Q: What does PET-OMat-S (machine-learned potential) give for CsVBr6 (space group C2/m) (remark: without LO-TO splitting)?
A: The highest optical phonon frequency at Γ is 231 cm^-1.

Q: What does r²SCAN give for CaAl2GaSi (space group I4mm) (remark: without LO-TO splitting)?
A: The highest optical phonon frequency at Γ is 350 cm^-1.

Task: estimate the PBEsol result for SrInClBr2 (space group P21/m) (+2.4% biaxial strain in the (001) plane) (remark: without LO-TO splitting).
Answer: highest optical phonon frequency at Γ 177 cm^-1

Q: What does Tersoff (force field) give for ZnO (space group F-43m) (-1.2% uniaxial strain along [001]) (remark: without LO-TO splitting)?
A: The highest optical phonon frequency at Γ is 687 cm^-1.
Experimentally, ZnO (P63mc) has a highest zone-centre phonon of 552 cm⁻¹ (the silent B1 mode, at 10 K, by inelastic neutron scattering, on a single crystal).

Q: What does PBEsol give for CuNiIn3 (space group P3m1) (remark: without LO-TO splitting)?
A: The highest optical phonon frequency at Γ is 213 cm^-1.

Q: What does MACE-MPA-0 (machine-learned potential) give for CsSnCl3 (space group I4/mcm, no. 140) (cell parameters taken from CsSnBr3) (remark: without LO-TO splitting)?
A: The highest optical phonon frequency at Γ is 209 cm^-1.

Task: estimate the PBEsol result for Cs2ZrF6 (space group P-3m1, no. 164) (remark: without LO-TO splitting).
Answer: highest optical phonon frequency at Γ 562 cm^-1

Q: What does PET-OMat-S (machine-learned potential) give for AuNiIn (space group F-43m, no. 216) (cell parameters taken from AuAgIn) (remark: without LO-TO splitting)?
A: The highest optical phonon frequency at Γ is 108 cm^-1.

Task: estimate the PBEsol result for hexagonal BaBr2 (space group P-62m) (-1.5% uniaxial strain along [1-100]) (remark: without LO-TO splitting).
Answer: highest optical phonon frequency at Γ 142 cm^-1

Q: What does PBEsol give for TiW (space group Cmmm, no. 65) (remark: without LO-TO splitting)?
A: The highest optical phonon frequency at Γ is 241 cm^-1.

Task: estimate the MACE-MPA-0 (machine-learned potential) result for TaPt2 (space group Immm) (at 3 GPa) (remark: without LO-TO splitting).
Answer: highest optical phonon frequency at Γ 166 cm^-1

Q: What does PBEsol give for InGaAlP3 (space group P3m1, no. 156) (remark: without LO-TO splitting)?
A: The highest optical phonon frequency at Γ is 436 cm^-1.

Task: estimate the r²SCAN result for LiScSSe (space group P3m1, no. 156) (remark: without LO-TO splitting).
Answer: highest optical phonon frequency at Γ 403 cm^-1

Task: estimate the MACE-MPA-0 (machine-learned potential) result for MnCoSi4 (space group P4/mmm, no. 123) (cell parameters taken from MnOsSi4) (remark: without LO-TO splitting).
Answer: highest optical phonon frequency at Γ 380 cm^-1

Task: estimate the PBEsol result for CsNa2Sc3Se6 (space group Cm, no. 8) (remark: without LO-TO splitting).
Answer: highest optical phonon frequency at Γ 281 cm^-1

Task: estimate the HSEsol result for NbNi2Si2 (space group I4/mmm, no. 139) (cell parameters taken from ZrNi2Si2) (remark: without LO-TO splitting).
Answer: highest optical phonon frequency at Γ 517 cm^-1

Q: What does r²SCAN give for BaAuGe3 (space group I4mm) (remark: without LO-TO splitting)?
A: The highest optical phonon frequency at Γ is 198 cm^-1.

Task: estimate the PET-OMat-S (machine-learned potential) result for GaAl3N3P (space group Amm2, no. 38) (remark: without LO-TO splitting).
Answer: highest optical phonon frequency at Γ 584 cm^-1

Q: What does HSE06 give for Bi3PS2 (space group Immm, no. 71) (remark: without LO-TO splitting)?
A: The highest optical phonon frequency at Γ is 215 cm^-1.

Q: What does r²SCAN give for MnFe2Ni (space group I4/mmm) (-1% biaxial strain in the (001) plane) (remark: doubtful: it relaxed to a cell whose proportions differ from the given one's by over 8%; without LO-TO splitting)?
A: The highest optical phonon frequency at Γ is 304 cm^-1.

Task: estimate the r²SCAN result for W2PtPd3 (space group Pmm2, no. 25) (remark: without LO-TO splitting).
Answer: highest optical phonon frequency at Γ 221 cm^-1

Q: What does PBEsol give for GaAlPBi (space group Pmm2, no. 25) (remark: without LO-TO splitting)?
A: The highest optical phonon frequency at Γ is 381 cm^-1.

Q: What does PBEsol give for La2AuAg3 (space group Pmm2, no. 25) (remark: without LO-TO splitting)?
A: The highest optical phonon frequency at Γ is 163 cm^-1.

Task: estimate the r2SCAN+D3(BJ) result for trigonal Se (at a pressure of 6 GPa) (remark: without LO-TO splitting).
Answer: highest optical phonon frequency at Γ 214 cm^-1
When Se (trigonal, P3121) at ambient pressure is measured, the highest zone-centre phonon is 29.5 meV (A1 mode, Raman).